Calculated properties

[PBEsol] Sb2Se3Sn3Te3 (C2/m): cell volume per atom = 29.0 A^3/atom
[PBEsol] AlCoRu2 (P4/mmm): cell volume per atom = 12.5 A^3/atom
[SevenNet-l3i5 (machine-learned potential)] C4TaV5 (P4/m): cell volume per atom = 9.9 A^3/atom
[PBEsol] Co2FeGa3 (P4/mmm), biaxially strained by +2% in the (001) plane: cell volume per atom = 11.7 A^3/atom
[rSCAN] AuCu3-type Ir3U: cell volume per atom = 16.4 A^3/atom; vs experimental value: volume = 16.28 Å³/atom (diffraction)
[PET-MAD-S 1.6 (machine-learned potential)] pyrite LiO2, external pressure of 10 GPa: cell volume per atom = 8.0 A^3/atom; vs experimental value: LiO2 (Fm-3m) at ambient pressure: volume = 8.59 Å³/atom (diffraction)
[PBEsol] BeCu4S5 (R3m): cell volume per atom = 16.3 A^3/atom
[LDA] MnMoP2 (P63/mmc): cell volume per atom = 12.9 A^3/atom
[SevenNet-0 (machine-learned potential)] Fe7Cr6 (R-3m): cell volume per atom = 11.3 A^3/atom
[r²SCAN] O6PbTa2 (P-31m): cell volume per atom = 14.6 A^3/atom
[r²SCAN] Mg2Cd5S5Se2 (R3m): cell volume per atom = 20.3 A^3/atom
[PBEsol] Cu2Ge12LaSr (I4/mmm), biaxially strained by -0.5% in the (100) plane: cell volume per atom = 20.2 A^3/atom
[r2SCAN+D3(BJ)] AsFO (P21/c): cell volume per atom = 15.8 A^3/atom
[PBEsol] MgPbSSe (Cm): cell volume per atom = 23.0 A^3/atom
[PET-MAD-S 1.6 (machine-learned potential)] Hg2MgSe6Zn3 (Pmm2), external pressure of 2 GPa: cell volume per atom = 24.6 A^3/atom
[PET-OMAD-S (machine-learned potential)] Ge2LaTa2 (I4/mmm): cell volume per atom = 20.2 A^3/atom